DFT results

| formula | space group | system | method | calculated E<sub>g</sub>^dir [eV] | experimental value |
|---|---|---|---|---|---|
| GeSi<sub>5</sub> | P3m1 | (11-20) facet, 3.9 Å film with H-terminated surfaces | HSEsol | 2.793 | - |
| InGaPAs | R3m | - | HSE06@PBE | 0.762 | - |
| InAl<sub>2</sub>As<sub>3</sub> | I-4m2 | (1 0 0) facet, 4.1 Å slab | revPBE | 1.916 | - |
| C | R-3 | (10-11) surface, 13.4 Å film, hydrogen-capped | GGA-PBE | 4.587 | bulk C (diamond, Fd-3m): smallest direct gap 7.3 eV (Γ25'v to Γ15c) |
| ferroelectric NaNO<sub>2</sub> | - | (1 1 0) facet, 6.1 Å slab | HSE06@PBE | 4.733 | bulk NaNO2 (Imm2): optical gap 3.22 eV (77 K, optical absorption onset) |
| HfNbNO<sub>3</sub> | P2<sub>1</sub> | (1 0 0) facet, 5.0 Å slab | PBE0@PBE | 4.716 | - |
| orthorhombic ZnGeN2 | Pna21 | - | PBE+D3 | 1.843 | band gap 3.2 eV |
| ZrO2 | - | (010) film, about 10 Å thick, with S for the outermost O | HSE06@PBE | 3.695 | - |